TiSi₄C₅ (R3m, no. 160); PET-MAD-S 1.6+D3(BJ) (machine-learned potential); lowest zone-center optical phonon frequency (negative if imaginary): 121.2 cm^-1
CsAu3O2 (P-3m1); PBEsol+U (remark: doubtful: it relaxed to a cell whose proportions differ from the given one's by over 8%); lowest zone-center optical phonon frequency (negative if imaginary): 43.20 cm^-1
WZ InP; DFT-PBEsol; lowest zone-center optical phonon frequency (negative if imaginary): 50.14 cm^-1
SnSi3 (Fmm2); SevenNet-l3i5 (machine-learned potential); lowest zone-center optical phonon frequency (negative if imaginary): 134.7 cm^-1
zinc-blende SiGe (F-43m), +1% biaxial strain in the (001) plane, other dimensions held; Tersoff (force field); lowest zone-center optical phonon frequency (negative if imaginary): 433.4 cm^-1
Li₂S (Fm3̄m, no. 225), with the lattice vectors of Li₂Se; MACE-MPA-0 (machine-learned potential); lowest zone-center optical phonon frequency (negative if imaginary): 207.3 cm^-1
PbSi₄C₅ (R3m, no. 160); PET-MAD-S 1.6 (machine-learned potential); lowest zone-center optical phonon frequency (negative if imaginary): 81.90 cm^-1
Ba2Au3Sb3O8 (R32); MACE-MPA-0 (machine-learned potential); lowest zone-center optical phonon frequency (negative if imaginary): -190.4 cm^-1
AlB2-type ScB₂, uniaxial [112̄0] strain of -1%; DFT-PBEsol; lowest zone-center optical phonon frequency (negative if imaginary): 426.2 cm^-1
Ta2NbN3 (R32); DFT-r2SCAN (remark: doubtful: differences from other cells or methods may come from unequal k-meshes, smearings or other settings); lowest zone-center optical phonon frequency (negative if imaginary): 220.1 cm^-1
wurtzite InN (P63mc), +1.5% biaxial strain in the (0001) plane, other dimensions held; GFN1-xTB (tight binding); lowest zone-center optical phonon frequency (negative if imaginary): 68.36 cm^-1
ZnHgSeTe (Pmm2), -1% biaxial strain in the (100) plane; DFT-PBE; lowest zone-center optical phonon frequency (negative if imaginary): 32.53 cm^-1
NbWSi (P6̄2m, no. 189); WC; lowest zone-center optical phonon frequency (negative if imaginary): 115.1 cm^-1
NbS₂ (P3̄m1, no. 164), (0001)-plane biaxial strain: +3%, cell clamped out of plane; GFN1-xTB (tight binding); lowest zone-center optical phonon frequency (negative if imaginary): 113.1 cm^-1
NaNbS₂ (P6₃/mmc, no. 194), (101̄0) plane strained biaxially by -3.6%; DFT-r2SCAN; lowest zone-center optical phonon frequency (negative if imaginary): 65.32 cm^-1
W₂MoSi₆ (C222, no. 21), (001) plane strained biaxially by +1%; PET-OMAD-S+D3(BJ) (machine-learned potential); lowest zone-center optical phonon frequency (negative if imaginary): 149.9 cm^-1
ordered SrAgSi₀.₅Ge₀.₅ (Pmm2, no. 25); PET-OMat-S (machine-learned potential) (remark: doubtful: it relaxed to a cell whose proportions differ from the given one's by over 8%); lowest zone-center optical phonon frequency (negative if imaginary): 73.62 cm^-1
TiO₂ (P3₂21, no. 154), (0001)-plane biaxial strain: +1.6%, cell clamped out of plane; DFT-PBEsol; lowest zone-center optical phonon frequency (negative if imaginary): 73.80 cm^-1
InAuP2 (P-4m2), on the lattice of InGaP2; PET-MAD-S 1.6 (machine-learned potential); lowest zone-center optical phonon frequency (negative if imaginary): 63.38 cm^-1
B2 W₀.₅Mo₀.₅, (001) plane strained biaxially by +1.5%; PET-MAD-S 1.6 (machine-learned potential); lowest zone-center optical phonon frequency (negative if imaginary): 171.2 cm^-1
ThGeO4 (I41/amd); DFT-r2SCAN; lowest zone-center optical phonon frequency (negative if imaginary): 107.3 cm^-1; average high-frequency dielectric constant: 3.724; long-wavelength refractive index n∞ averaged over polarisation directions: 1.930; ne − no: 0.077; vs measured: refractive index 1.954 (at 589 nm, along c, polarizing microscope)
cuprite Cu₂O, shear strain of +4.5% between the [001] and [110] directions; PET-OMat-S (machine-learned potential); lowest zone-center optical phonon frequency (negative if imaginary): 53.28 cm^-1
La5LuO9 (P3m1); MACE-MPA-0+D3(BJ) (machine-learned potential); lowest zone-center optical phonon frequency (negative if imaginary): 42.95 cm^-1
In₂GaBAs₄ (Pm, no. 6); SevenNet-0 (machine-learned potential); lowest zone-center optical phonon frequency (negative if imaginary): 40.20 cm^-1
Mn₂PtNi (Pmmm, no. 47), (001) plane strained biaxially by +0.5%; DFT (LDA) (remark: doubtful); lowest zone-center optical phonon frequency (negative if imaginary): 119.1 cm^-1
Hg8SeS4Te3 (Cmm2); PET-OMat-S (machine-learned potential); lowest zone-center optical phonon frequency (negative if imaginary): -90.18 cm^-1
tetradymite-type Sb₂SeTe₂, (0001)-plane biaxial strain: +1.5%, cell clamped out of plane; PBE+D3(BJ); lowest zone-center optical phonon frequency (negative if imaginary): 47.14 cm^-1
CsInO₂ (P6₃/mmc, no. 194), under 8 GPa; DFT-PBEsol; lowest zone-center optical phonon frequency (negative if imaginary): 53.28 cm^-1; average high-frequency dielectric constant: 4.680; long-wavelength refractive index n∞ averaged over polarisation directions: 2.163; ne − no: -0.057
TaNbCN (P4/mmm, no. 123); DFT-PBE; lowest zone-center optical phonon frequency (negative if imaginary): 119.8 cm^-1
1T-TaS2 (P-3m1), at 4 GPa; DFT (LDA); lowest zone-center optical phonon frequency (negative if imaginary): 244.8 cm^-1
tetragonal WSi₂; PET-OMAD-S (machine-learned potential); lowest zone-center optical phonon frequency (negative if imaginary): 258.2 cm^-1
ordered W₀.₅Mo₀.₅Te₂ (P6̄m2, no. 187); DFT (LDA); lowest zone-center optical phonon frequency (negative if imaginary): 27.12 cm^-1